Computed values

Crystal & Space group & System & Theory & Remark & Result & experiment \\
\hline
Eu3In2O5F2 & I4/mmm & - & DFT-PBEsol & - & largest spin moment on one atom 6.886 μB & - \\
BiSn$_{2}$Au$_{7}$Ag$_{2}$ & No. 156 & - & DFT-r2SCAN & doubtful: it includes the strain energy of another functional's geometry & formation energy 0.02 eV per atom & - \\
In$_{3}$P$_{2}$As & No. 156 & - & DFT-PBE & - & bulk modulus 52 GPa & - \\
V$_{6}$O$_{7}$F$_{5}$ & No. 38 & Amm2 atomic arrangement with 60% mixed pairs & WC & - & density of states within about 0.4 eV of the Fermi level 0.496 states/eV per atom; spin polarisation near the Fermi level 98.60 %; largest spin moment on one atom 2.020 μB & - \\
PbTaO3 & Pm-3m & - & DFT-PBE & - & density of states within about 0.2 eV of the Fermi level 0.440 states/eV per atom & - \\
Fe$_{2}$Tl$_{2}$O$_{3}$ & No. 14 & - & PBE+U & - & volume 16.8 Å³ per atom & - \\
TiNbSi$_{2}$ & No. 47 & - & DFT-PBE & without LO-TO splitting & highest zone-center phonon 389 cm⁻¹ & - \\
NiMnCa$_{2}$O$_{6}$ & No. 123 & - & DFT-PBEsol & - & magnetic moment 0.25 μB per atom & - \\
Ti$_{2}$SrBaO$_{6}$ & No. 225 & - & SCAN & doubtful: it includes the strain energy of another functional's geometry & energy relative to the P4/mmm structure 6.59 meV/atom & - \\
ScTaCl8 & P2 & +2% biaxial strain in the (001) plane & DFT-HSE06 & - & calculated band gap 3.15 eV & - \\
Si$_{8}$Ge$_{7}$C & No. 216 & under biaxial strain of +2% in the (001) plane, other dimensions fixed & DFT (LDA) & - & density of states within about 0.4 eV of the Fermi level 0.079 states/eV per atom; energy relative to the unstrained cell 9.774 meV/atom; mean in-plane stress, positive in tension 3.949 GPa & - \\
Au2In & P63/mmc & at 10 GPa & DFT-PBE & - & density of states within about 0.2 eV of the Fermi level 0.236 states/eV per atom & - \\
antifluorite Rb$_{2}$Se & No. 225 & - & DFT-PBE & - & volume 44.6 Å³ per atom & volume 42.97 Å³/atom (diffraction) \\
SnZrS$_{2}$Se$_{2}$ & - & isolated sheet & DFT-HSE06 & - & electron affinity 6.28 eV & - \\
ordered In$_{0.5}$Ga$_{0.5}$Sb & No. 156 & applied [11$\bar{2}$0]–[1$\bar{1}$00] shear of +4.5% & DFT-PBE & - & energy relative to the unstrained cell 4.531 meV/atom; shear stress 0.952 GPa & - \\
TlVP2Br2 & P-6m2 & - & PET-OMat-S (machine-learned potential) & doubtful: it includes the strain energy of another functional's geometry & formation energy -0.31 eV per atom & - \\
PdCoGe$_{2}$ & No. 31 & uniaxial strain ∥ [100]: +1.5% & rSCAN & - & volume 14.5 Å³ per atom & - \\
TiSiC$_{2}$ & No. 115 & - & DFT-PBEsol & - & formation energy -0.04 eV per atom & - \\
Be3ZnO3Se & Pm & - & HSE06@PBE & - & calculated smallest direct gap 1.289 eV & - \\
Mn3Co3Ni2N2 & P4mm & - & PET-OMat-S (machine-learned potential) & - & volume 10.7 Å³ per atom & - \\
PbZn3SeSTe2 & No. 8 & at the lattice parameters of CdZn3SeSTe2 & DFT-PBEsol & - & calculated band gap 0.37 eV & - \\
SnTaTe$_{4}$ & No. 10 & - & PBE+D3(BJ) & - & volume 29.2 Å³ per atom & - \\
SnGe3 & R3m & -0.5% biaxial strain in the (0001) plane & DFT-PBEsol & - & energy relative to the unstrained cell 0.644 meV/atom; mean in-plane stress, positive in tension -0.676 GPa & - \\
HfTiN2 & P4/mmm & +2% biaxial strain in the (001) plane & DFT-PBEsol & - & lowest optical phonon at the zone centre (negative if imaginary) 197.0 cm⁻¹ & - \\